Computed values

formula	symmetry	system	method	remark	result	experiment
Ag2Au	I4/mmm, No. 139	-	PBE	-	theoretical band gap 0.00 eV	-
ScNbCS	R3m	-	r²SCAN	-	volume 14.4 Å³ per atom	-
thortveitite-type Mg2As2O7	-	-	PBE0@PBE	-	theoretical smallest direct gap 5.688 eV	-
TiSi2	Fm-3m, No. 225	-	LDA	-	density of states within about 0.2 eV of the Fermi level 1.135 states/eV per atom; mean Fermi velocity 3.525 10⁵ m/s; largest spin moment on one atom 0.000 μB	-
alpha-cristobalite SiO2	P41212, No. 92	-	non-SCC DFTB (tight binding)	-	energy relative to the Cmce structure -17.23 meV/atom	-
Mo2Se3Te	Imm2	-	PBE+D3(BJ)	-	energy of formation -0.56 eV per atom	-
VYAs2	P4/mmm, No. 123	biaxially strained by +1.5% in the (001) plane	PBEsol	-	volume 20.8 Å³ per atom	-
ZnCdSeTe	Pm, No. 6	biaxially strained by -2% in the (001) plane	PBE	-	longest distance from Se to its first shell of neighbours 2.680 Å; strain normal to the (001) plane 1.825 %	-
rock-salt CsCl	-	-	GW (G0W0 from PBE)	-	theoretical smallest direct gap 7.656 eV	CsCl (Pm-3m): band gap 8.2 eV
Ga2InSb3	I-4m2, No. 119	biaxially strained by +2.4% in the (100) plane	PBEsol	-	theoretical band gap 0.00 eV	-
Al5GaIn2N8	P3m1, No. 156	biaxially strained by -0.8% in the (0001) plane	HSE06@PBE	-	theoretical band gap 1.97 eV	-
Bi2S3	R-3m, No. 166	biaxially strained by -0.75% in the (0001) plane	PBEsol0	-	theoretical smallest direct gap 1.941 eV	Bi2S3 (Pnma): smallest direct gap 1.7 eV (electrodeposited film)
GaInO3	R3c, No. 161	+3% axial strain in the [0001] direction	PBE+D3	-	mean electron mass 0.18 electron masses	-
Co2AgPd	P-6m2	-1.6% uniaxial strain along [1-100]	PBE	-	net moment 0.97 μB per atom	-
MoCrB8	C2/m, No. 12	+3% (010) biaxial strain, out-of-plane dimension fixed	PBEsol	-	mean distance to the nearest neighbour 1.879 Å; shortest distance from Mo to its first shell of neighbours 2.226 Å; longest distance from Mo to its first shell of neighbours 2.337 Å	-
Ta2ScLaO8	P2, No. 3	in the YScTa2O8 lattice	rSCAN	doubtful	hole mass (harmonic mean over directions) 1.839 m_e	-
HfAl2CN2	I4/mmm, No. 139	-	SevenNet-l3i5 (machine-learned potential)	-	energy of formation -0.93 eV per atom	-
LaYAl2O6	P4/mmm	-	TPSS	doubtful: it includes the strain energy of another functional's geometry	energy of formation -3.39 eV per atom	-
Au5Sr	P6/mmm, No. 191	+1.5% axial strain in the [0001] direction	r²SCAN	without LO-TO splitting	top optical phonon 177 cm⁻¹	-
GeSi2	C2/m, No. 12	uniaxially strained by +3.6% along [100], zero transverse strain	PBE0	-	theoretical smallest direct gap 2.192 eV	-
TiCs2F6	P-3m1, No. 164	-	r²SCAN	-	lattice constant a 6.206 Å; lattice constant c 4.954 Å; density 4.298 g/cm³; mean distance to the nearest neighbour 2.163 Å	a = 6.15, c = 4.96 Å (hexagonal, X-ray diffraction), density 4.1 g/cm³
vacancy-ordered double perovskite SnRb2Br6	Fm-3m, No. 225	at 3 GPa	PBEsol	without LO-TO splitting	top optical phonon 229 cm⁻¹	-
SnSe2O6	Pa-3, No. 205	-	r²SCAN	-	theoretical band gap 3.67 eV	-
orthorhombic TiBaO3	-	-	PET-OMat-S (machine-learned potential)	-	volume 13.6 Å³ per atom	volume 12.87 Å³/atom (diffraction)